Calculated properties

[r²SCAN+rVV10] rhombohedral CrSiTe3 (chromium silicon tritelluride) [R-3, rhombohedral]: bulk modulus = 31 GPa; vs expt.: bulk modulus 37 GPa
[DFT-r2SCAN] hexagonal SrAl3 [P63/mmc, hexagonal]: bulk modulus = 56 GPa
[r²SCAN+rVV10] tetragonal Ca4YSe5 [I4/mmm, tetragonal]: bulk modulus = 60 GPa
[DFT-r2SCAN] rhombohedral HfNb3Co8 [R3m, rhombohedral]: bulk modulus = 201 GPa
[DFT-r2SCAN] triclinic WO3 [P-1]: bulk modulus = 42 GPa; vs expt.: WO3 (P21/c): bulk modulus 27 GPa
[DFT-r2SCAN] BaCa(HPO4)2 [P21/c]: bulk modulus = 65 GPa
[r²SCAN+U] monoclinic Co3Sb(PO4)4 [Pm, monoclinic]: bulk modulus = 57 GPa
[DFT-r2SCAN] cubic Co3Si [Fm-3m, cubic]: bulk modulus = 226 GPa
[DFT-r2SCAN] Ba2LaNbO6 [Fm-3m]: bulk modulus = 133 GPa
[DFT-r2SCAN] monoclinic La2MgZrO6 [P21/c, monoclinic]: bulk modulus = 148 GPa
[r²SCAN+rVV10] monoclinic C2H8Br3CdN [P21/c, monoclinic]: bulk modulus = 15 GPa
[r²SCAN+rVV10] monoclinic C13H12O3 [P21, monoclinic]: bulk modulus = 12 GPa
[r²SCAN+U] triclinic CaCrP2O7 [P-1, triclinic]: bulk modulus = 77 GPa
[DFT-r2SCAN] tetragonal Zr2NiPdCu2Al2 [P-4m2, tetragonal]: bulk modulus = 152 GPa
[DFT-r2SCAN] tetragonal BaAu12 [I4/mmm, tetragonal]: bulk modulus = 117 GPa
[DFT-r2SCAN] tetragonal Ca2Cu3AuGe4 [P-4m2, tetragonal]: bulk modulus = 87 GPa